Simulation summary

PET-MAD-S 1.6 (machine-learned potential) gives Cs2CaI4 (space group I4/mmm, No. 139) a volume of 51.8 Å³/atom.
optB88-vdW gives LaAg2 (space group I4/mmm, No. 139) a volume of 25.0 Å³/atom.
PET-OMat-S+D3(BJ) (machine-learned potential) gives CdMg2S2Se (space group R3m, No. 160) a volume of 24.3 Å³/atom.
DFT-HSE06 predicts that Mo2Si3C5 (space group R3m, No. 160) (+2% biaxial strain in the (0001) plane) has a volume of 11.5 Å³/atom.
DFT-PBEsol gives WMoRh2 (space group Pmm2, No. 25) a volume of 14.3 Å³/atom.
DFT-HSE06 predicts that Ag2Pd2Ni (space group P2/m, No. 10) (remark: doubtful) has a volume of 15.5 Å³/atom.
HISS gives Ag2HgSnS4 (space group I-42m, No. 121) (-0.5% uniaxial strain along [001]) a volume of 24.5 Å³/atom.
As measured, KH2N (P21/m) has a volume of 13.86 Å³/atom (diffraction). WC predicts that KH2N (space group P21/m, No. 11) has a volume of 12.6 Å³/atom.
TM gives Ti4Ir (space group I4/m, No. 87) a volume of 15.8 Å³/atom.
DFT-r2SCAN predicts that AgCuHgGeS4 (space group I-4, No. 82) has a volume of 21.4 Å³/atom.
DFT-r2SCAN predicts that InGaP2 (space group P-4m2) (4 + 4 superlattice) has a volume of 22.9 Å³/atom.
DFT-PBEsol predicts that Ti3MoC2N2 (space group Cmmm, No. 65) has a volume of 9.6 Å³/atom.